Calculated properties

With DD-PBE0, we obtain for orthorhombic MgCa2PAs (No. 36) (+2.4% biaxial strain in the (010) plane) a computed band-gap energy of 1.91 eV.

Calculations on monoclinic WMo2Se6 (No. 8) (at 1.5 GPa) with AK13 yield a computed band-gap energy of 1.20 eV.

With HSE06 hybrid DFT, we obtain for tetragonal Mo2LaB2N (No. 139) a computed band-gap energy of 0.00 eV.

With DD-RSH-CAM, we obtain for Cs2SrPb2Se4 (C2/m) (-1.5% biaxial strain in the (001) plane) a computed band-gap energy of 2.06 eV.

Calculations on orthorhombic ordered BaSe0.25Te0.75 (No. 65) with HSE06 hybrid DFT yield a computed band-gap energy of 2.36 eV.

Calculations on RbTlO (R3m) with r2SCAN meta-GGA yield a computed band-gap energy of 1.62 eV.

Calculations on tetragonal SnFr2Cl4 (No. 139) with r2SCAN+SOC yield a computed band-gap energy of 1.59 eV.

With r2SCAN meta-GGA, we obtain for Al2SSe2 (Cc) (+1% biaxial strain in the (010) plane) a computed band-gap energy of 3.17 eV.

Calculations on InGa3Te2S2 (P3m1) (+2.25% shear strain between [1-100] and [11-20]) with r2SCAN+D3(BJ) yield a computed band-gap energy of 0.20 eV.

Calculations on wurtzite InSb (-3% biaxial strain in the (0001) plane) with DFT (PBEsol) yield a computed band-gap energy of 0.00 eV. Measurements on unstrained InSb (zinc blende, F-43m) find a band gap of 0.24 eV.

Calculations on monoclinic Y2SbSe (No. 12) with MS-PBEl yield a computed band-gap energy of 0.00 eV.

Calculations on BS (P-3m1) (on the lattice of BSe) with SG4 yield a computed band-gap energy of 1.59 eV. As measured, BS (rhombohedral (r-BS), R-3m) has an optical gap of 3.1 eV (powder, absorption onset at 400 nm, p-type, UV-vis absorption).